Calculated properties

r2SCAN predicts that Li2Si2O5 in P21/c has a mean atomic volume of 10.8 Å^3/atom. Measurements on Li2Si2O5 (Ccc2) find a volume of 11.23 Å³/atom (293 K, diffraction).
HSE06 gives NaAgSb2 in P212121 a mean atomic volume of 27.9 Å^3/atom.
r2SCAN gives ZnAl2SnSb4 in P-42m a mean atomic volume of 30.5 Å^3/atom.
r2SCANh predicts that KLiSn2Te3 in #186 has a mean atomic volume of 32.4 Å^3/atom.
vdW-DF3-opt2 predicts that Pt4TeSe3 in P3m1 has a mean atomic volume of 21.3 Å^3/atom.
r2SCAN predicts that Ba7Bi8O24 in #155 has a mean atomic volume of 16.5 Å^3/atom.
r2SCAN gives Li2CuVSe4 in P-42m a mean atomic volume of 26.3 Å^3/atom.
r2SCAN+rVV10 gives chalcopyrite ZnSnN2 in #122 a mean atomic volume of 13.4 Å^3/atom.
r2SCAN gives Ga3GeAs3 in R3 a mean atomic volume of 22.9 Å^3/atom.
r2SCAN+U gives GeW2O6 in #14 a mean atomic volume of 10.9 Å^3/atom.
r2SCAN predicts that NaCd12In in #174 has a mean atomic volume of 22.1 Å^3/atom.
r2SCAN gives Dy2Ir2In in P4/mbm a mean atomic volume of 21.2 Å^3/atom.
r2SCAN+rVV10 gives C29H4 in P-1 a mean atomic volume of 8.2 Å^3/atom.
r2SCAN gives LiCuAl4 in #139 a mean atomic volume of 15.0 Å^3/atom.
r2SCAN predicts that Li18ZnNi3Mn4(CO3)8F18 in #2 has a mean atomic volume of 8.9 Å^3/atom.
HSE06 predicts that Al2CS in #122 has a mean atomic volume of 15.2 Å^3/atom.